SCC-DFTB+LJ (tight binding) predicts that C₂₂H₁₂S₂ (space group P2₁) has a computed smallest direct gap of 1.836 eV.
HSE06@PBE predicts that CCdFKO₃ (space group P6̄m2) (under an applied pressure of 6 GPa) has a computed smallest direct gap of 4.154 eV. In the lab, CCdFKO3 (P-6m2) at ambient pressure shows an optical gap of 5.46 eV (powder, UV-vis diffuse reflectance).
HISS gives MnRu₂ (space group P3̄m1) (same cell size and shape as Fe₂Mn) a magnetic moment of 1.1 μB/atom.
r2SCAN gives F₆GaTl (space group R3̄) an elastic constant C33 of 83.93 GPa, an elastic constant C44 of 45.13 GPa, a Poisson's ratio (Hill average) of 0.212, a longitudinal speed of sound in a polycrystal of 3.333 km/s, a transverse speed of sound in a polycrystal of 2.015 km/s and an elastic Debye temperature of 280.2 K.
r2SCAN gives Fe3In (space group P63/mmc) a density of 8.300 g/cm³, a mean distance to the nearest neighbour of 2.536 Å, a lattice constant a of 5.496 Å, a lattice constant c of 4.319 Å and a mean distance from the In site to its 12 nearest neighbours of 2.766 Å.
r2SCAN predicts that B₂LaTi₂ (space group I4/mmm) has a formation energy of -0.2 eV/atom.
r2SCAN gives Al₄Cu₅Ga (space group P4/mmm) a volume of 13 Å³/atom.
MACE-MPA-0 (machine-learned potential) predicts that Fe3Ir8 (space group C2/m) (+2.25% shear strain between [001] and [010]) has an energy relative to the unstrained cell of 4.719 meV/atom and a shear stress of 4.834 GPa.
PBEsol gives Co₂₁NiPt₂ (space group Immm) (under an applied pressure of 6 GPa) a magnetic moment of 1.5 μB/atom.
PBEsol gives BeCd₅S₅Se (space group Cm) a hole mass (harmonic mean over directions) of 0.373 m_e.
PBEsol gives Cu₂Si₂U (space group P4/nmm) a magnetic moment of 0.4 μB/atom. Experiment gives Cu2Si2U (I4/mmm) a saturation moment per atom of 0.31 μB (single crystal, 4.2 K, magnetisation).
LDA predicts that OTl₂ (space group R3̄m) (uniaxially strained by -0.75% along [112̄0]) has an energy relative to the unstrained cell of 0.163 meV/atom and a uniaxial stress, positive in tension of -0.329 GPa.
PBEsol predicts that BaCuF₂O₂Sr (space group Cmcm) (remark: without LO-TO splitting) has a highest zone-center phonon of 411 cm-1.
r2SCAN gives In4Al3As4P3 (space group R3m) (at 3 GPa) (remark: doubtful) an electron effective mass of 0.37 m_e.
HSE06 gives FeMn₃Pt₄ (space group P4/mmm) (remark: not the ground state) a magnetic moment of 2.2 μB/atom.
PBEsol gives C₃Si₂Sn₃ (space group Fmm2) (same cell size and shape as Ge₃Si₂C₃) a density of states within about 0.2 eV of the Fermi level of 0.107 states/eV per atom.
HSE06 gives Al₂LuO₆Y (space group P3̄m1) a computed band gap of 5.3 eV.
SevenNet-0 (machine-learned potential) gives Cu2TiSe2Te (space group Imm2) (-3% biaxial strain in the (001) plane) a volume of 23 Å³/atom.
r2SCAN predicts that HgSeTe₄Zn₄ (space group I4mm) has a formation energy of -0.3 eV/atom.
PET-OMat-S (machine-learned potential) predicts that TaCo2 (space group I41/amd) has a volume of 13 Å³/atom. As measured, TaCo2 (Fd-3m) has a volume of 12.59 Å³/atom (diffraction).
SevenNet-0+D3(BJ) (machine-learned potential) predicts that Cu2Tl2SiGeSe8 (space group C2) has a shear modulus (Hill average) of 9.41 GPa, a Young's modulus (Hill average) of 25.92 GPa, a Poisson's ratio (Hill average) of 0.377, a longitudinal speed of sound in a polycrystal of 2.850 km/s, a transverse speed of sound in a polycrystal of 1.266 km/s and an elastic Debye temperature of 144.3 K.
OFR2 predicts that PTa (space group I4₁md) (uniaxially strained by -0.8% along [110]) has a volume of 16 Å³/atom.
PBEsol gives HfNi₅Y₄ (space group P4/mmm) a formation energy of -0.4 eV/atom.
vdW-DF-C09 predicts that wolframite-type O₄ScTa has a hole mass (harmonic mean over directions) of 3.008 m_e.
HSE06+D3(BJ) predicts that C4H6I2N2Zn (space group Cmcm) (at 4 GPa) (remark: without LO-TO splitting) has a highest zone-center phonon of 3258 cm-1.
LDA predicts that CdCu₄O₈Zn (space group F4̄3m) (remark: doubtful) has a formation energy of -0.9 eV/atom.
r2SCAN predicts that RuAg2O2F4 (space group C2/m) (-1% biaxial strain in the (010) plane) has a longest distance from F to its first shell of neighbours of 1.978 Å and a strain normal to the (010) plane of 0.925 %.
GAM gives H₃Np (space group P3̄m1) a computed band gap of 0.0 eV.
r2SCAN predicts that O₈P₂Pd₃ (space group P1̄) has a hole mass (harmonic mean over directions) of 3.085 m_e, a shear modulus (Hill average) of 29.29 GPa, a Young's modulus (Hill average) of 74.58 GPa, a Poisson's ratio (Hill average) of 0.273 and a longitudinal speed of sound in a polycrystal of 4.440 km/s.
LDA predicts that AsCdSb (space group P3m1) (remark: doubtful) has a mean Fermi velocity of 8.930 10⁵ m/s.
rev-vdW-DF2 gives Hg₂O₄S (space group P2/c) (uniaxially strained by -0.8% along [010]) an energy relative to the unstrained cell of 0.151 meV/atom and a uniaxial stress, positive in tension of -0.175 GPa.
PET-OMat-S (machine-learned potential) gives Ba6SbP5 (space group P31m) a lowest optical phonon at the zone centre (negative if imaginary) of 55.86 cm⁻¹.